Calculations on NbP (#109) with PBE yield a volume of 16 Å³ per atom. Calculations on Zr2GeSiO8 (Imm2) with PBE yield a volume of 11 Å³ per atom. Calculations on ordered Hf0.5Ti0.5O2 (#12) with PBEsol yield a volume of 13 Å³ per atom. Calculations on Rh2Cu (#140) with PBE yield a volume of 14 Å³ per atom. Calculations on ordered InGa0.5Al0.5S3 (#146) with PBEsol yield a volume of 20 Å³ per atom. With GFN1-xTB (tight binding), we obtain for beta-Ga2O3 (#12) a volume of 11 Å³ per atom. Experiment gives it a volume of 10.44 Å³/atom (273 K, diffraction). With PBEsol, we obtain for Mo2Pt4NiSi5 (#6) ([001] axis strained uniaxially by -1%) a volume of 14 Å³ per atom. With r2SCAN, we obtain for ordered W0.375Mo0.625 (#35) ([100] axis strained uniaxially by +1.2%) a volume of 16 Å³ per atom. Calculations on ordered Nb0.5Ta0.5VSi2 (#47) (at a pressure of 8 GPa) with PET-OMAD-S (machine-learned potential) yield a volume of 14 Å³ per atom. Calculations on YLuO3 (#156) (ε_biax = +2.4% in the (0001) plane) with PET-OMAD-S (machine-learned potential) yield a volume of 13 Å³ per atom. With PBEsol, we obtain for ordered Ta0.2Nb0.8C (#12) ([010] axis strained uniaxially by -3%) a volume of 11 Å³ per atom. Calculations on ordered Ta0.25Nb0.75N (#12) with PBE yield a volume of 11 Å³ per atom.